r2SCAN gives lutetium replacing scandium (Lu_{Sc}) (5-fold site) in Sc5Te3 [P-31m] (1 out of 30) a lattice constant a of 8.519 Å, a lattice constant c of 5.792 Å, a mean distance from the doped site to its 5 nearest neighbours of 3.056 Å and a change in volume per atom of 0.292 %.
PBEsol gives GdMnSi [P4/nmm] a lattice constant a of 3.904 Å and a lattice constant c of 7.059 Å. When it is measured, a = 4.009, c = 7.183 Å (powder X-ray diffraction).
HSE06 predicts that SiGe [Pmma] has a lattice constant a of 3.931 Å, a lattice constant b of 3.931 Å, a lattice constant c of 16.64 Å, a density of 3.902 g/cm³, a mean distance to the nearest neighbour of 2.394 Å and a shortest distance between two atoms other than H of 2.374 Å.
r2SCAN predicts that lead replacing bismuth (Pb_{Bi}) in La4BiAsSe2 [P2/m] (dopant: Pb, 16.7%) has a lattice constant a of 7.642 Å, a lattice constant b of 4.445 Å, a lattice constant c of 7.730 Å, a mean distance from the doped site to its 6 nearest neighbours of 3.173 Å and a change in volume per atom of 0.045 %.
r2SCAN gives Cd4ZnSeTe4 [Cm] a lattice constant a of 14.94 Å, a lattice constant b of 4.509 Å, a lattice constant c of 11.04 Å and a β of the conventional cell of 119.3 °.
r2SCAN predicts that Pd5Te [C2/m] has a lattice constant a of 5.723 Å, a lattice constant b of 7.935 Å, a lattice constant c of 8.637 Å, a density of 11.25 g/cm³, a mean distance to the nearest neighbour of 2.619 Å and a β of the conventional cell of 96.70 °.
PBEsol gives As substituting for Bi in NaMnBi [P4/nmm] (1 in 8) a lattice constant a of 4.363 Å, a lattice constant c of 7.503 Å, a mean distance from the doped site to its 4 nearest neighbours of 2.504 Å and a change in volume per atom of -2.735 %.
r2SCAN gives Ca2GeP2 [Cmc21] a lattice constant a of 3.816 Å, a lattice constant b of 19.00 Å and a lattice constant c of 6.204 Å.